First-principles data

Within r²SCAN+rVV10, CoCu6Al7 (P2/m) (+1.5% biaxial strain in the (001) plane) (remark: doubtful: the k-mesh, or the interpolation on it, may be too coarse) is found to have an average DOS within approximately ±0.4 eV of the Fermi level of 0.249 states/eV per atom.
Mg4NiSTe4 (I-4) was studied in DFT (r2SCAN), where its formation energy per atom equals -0.9 eV atom⁻¹.
Au4AgPd intermetallic (C2/m) was studied in PET-MAD-S 1.6 (machine-learned potential), where its K0 equals 116 GPa.
Within PBEsol+SOC, Cd2CuC10N4O8H14Cl4 (P-1) is found to have a maximum site-projected spin moment of 0.593 μ_B and a magnitude of the largest atomic orbital magnetic moment of 0.066 μ_B.
Within PET-OMAD-S (machine-learned potential), chalcopyrite BCuSe2 (I-42d) (at 12 GPa) is found to have a cell volume per atom of 15 Å^3/atom.
Within MACE-MPA-0 (machine-learned potential), uranium diantimonide (Pnma) (remark: without LO-TO splitting) is found to have a top zone-centre optical mode of 143 cm⁻¹.
Within r²SCAN+rVV10, HfPdCu intermetallic (I4mm) is found to have a formation energy per atom of -0.5 eV atom⁻¹.
VAg5 intermetallic (P2/m) (at 6 GPa) was studied in DFT (r2SCAN), where its largest V–ligand distance in the first coordination shell equals 2.857 Å and its volumetric strain equals -4.926 %.
cubic double perovskite lead scandium tantalum oxide was studied in DD-RSH-CAM, where its calculated direct band gap equals 4.648 eV.
Within DFT (r2SCAN), BaCu2GeS4 (I222) (remark: without LO-TO splitting) is found to have a top zone-centre optical mode of 379 cm⁻¹.
CCr3N3Nb (P3m1) was studied in DFT (r2SCAN), where its cell volume per atom equals 9 Å^3/atom.
Within r²SCAN+rVV10, AtLa3O4 (P4/mmm) is found to have a lowest photon energy hν with α ≥ 10 μm⁻¹ of 4.399 eV, a reflectivity at 589 nm of 14.90 %, a n(589 nm) of 2.257, a 589 nm extinction coefficient of 0.000, a n(193 nm) of 2.215 and a 193 nm extinction coefficient of 1.593.
Ga2Al4Sb3As3 (Cm) was studied in MACE-MPA-0 (machine-learned potential), where its Debye characteristic temperature from elastic data equals 276.3 K.
A 2D form of SeTeW was studied in DFT (r2SCAN) (remark: doubtful), where its electron affinity χ equals 3.3 eV.
Within HSE06+D3, C6H8N10O10 (P-1) (biaxial ε∥ = +1%, (001) plane) is found to have a cell length a of 6.776 Å, a lattice parameter b of 6.825 Å, a unit-cell edge length c of 8.097 Å, a calculated density of 1.823 g/cm³, an average distance from each atom to its closest neighbor of 1.203 Å and a minimum distance from H to its nearest neighbors of 1.021 Å. Measurements on C6H8N10O10 (P-1) find a = 6.713, b = 6.77, c = 8.138 Å (173 K, X-ray diffraction, on the paper's own axes).
Within DFT (PBEsol), CsTaAs2O8 (C2/m) (+1% biaxial strain in the (010) plane, other dimensions held) is found to have a CBM effective mass of 0.97 m_e.
Within DFT (r2SCAN), wolframite-type scandium orthotantalate (P2/c) (ε_[010] = -2.4%, uniaxial) (remark: doubtful) is found to have a CBM effective mass of 2.08 m_e.
Sn2PtTe6 (P-3m1) (-2.4% biaxial strain in the (10-10) plane) was studied in DFT (LDA), where its calculated band gap equals 0.0 eV.
Within WC, the lanthanum scandium aluminum oxide LaScAl2O6 (P-3m1) is found to have a calculated band gap of 3.5 eV.
Within hybrid DFT (HSE06), Hf3FeRh2 intermetallic (P4/mmm) is found to have a calculated band gap of 0.0 eV.
Within hybrid DFT (HSE06), Ga2MgSSe3 (P1) (ε_[001] = +1%, uniaxial) is found to have a calculated direct band gap of 3.063 eV, an E(ε) − E(0) of 0.445 meV atom⁻¹ and a tension-positive uniaxial stress of 0.656 GPa.
sodium monoxide (P63/mmc) was studied in hybrid DFT (HSE06) (remark: doubtful: it relaxed to a cell whose proportions differ from the given one's by over 8%), where its calculated band gap equals 1.6 eV.
Mn4FePd3 intermetallic (Pmmm) was studied in DFT (PBEsol), where its cell volume per atom equals 14 Å^3/atom.
Within DFT (r2SCAN), ordered PbS0.25Se0.75 (R-3m) is found to have a stiffness matrix element C33 of 77.93 GPa, a stiffness matrix element C44 of 45.11 GPa, a polycrystalline Poisson's ratio ν (Hill average) of 0.262, a vL (polycrystal) of 3.431 km s⁻¹, a S-wave velocity of the polycrystalline material of 1.948 km s⁻¹ and a Debye characteristic temperature from elastic data of 210.5 K.